Simulation summary

C₅H₆O₂ [P2₁/c], at 4.5 GPa by r2SCAN+D3(BJ) -> calculated VBM–CBM gap 2.8 eV
Cd₃Hg₂S₅ [Imm2], +1.5% biaxial strain in the (001) plane by hybrid DFT (HSE06) -> calculated VBM–CBM gap 1.3 eV
Pb₂Cd₂SnS₅ [I4mm], -0.5% biaxial strain in the (110) plane by hybrid DFT (HSE06) -> calculated VBM–CBM gap 0.6 eV
MgHf₄Co₅ [P4/mmm] by DFT (r2SCAN) -> calculated VBM–CBM gap 0.0 eV
LiN₃ [R3̄m] by rSCAN -> calculated VBM–CBM gap 4.0 eV
B₆NP₅ [Pmm2], +1.5% biaxial strain in the (001) plane by hybrid DFT (HSE06) -> calculated VBM–CBM gap 1.6 eV
wurtzite LiBr, at 4.5 GPa by GW (G₀W₀@PBE) -> calculated VBM–CBM gap 7.7 eV; vs observed: LiBr (Fm-3m) at ambient pressure: band gap = 7.6 eV
Pb2SnSeTe2 [Immm] by N12 -> calculated VBM–CBM gap 0.2 eV
LaC₂ [Fm3̄m], on the lattice of LaN2 by DFT (PBEsol) -> calculated VBM–CBM gap 0.0 eV; vs observed: unstrained LaC2 (tI6 (CaC2 type), I4/mmm): band gap = 0 eV (a metal, no gap)
Rh5Ni [P-3m1] by hybrid DFT (HSE06) -> calculated VBM–CBM gap 0.0 eV
Sr₂AgBi [Pm3̄m] by hybrid DFT (HSE06) -> calculated VBM–CBM gap 0.0 eV
AgAuCl₄ [C2/m], +1.5% uniaxial strain along [001] by evGW0@r2SCAN -> calculated VBM–CBM gap 3.1 eV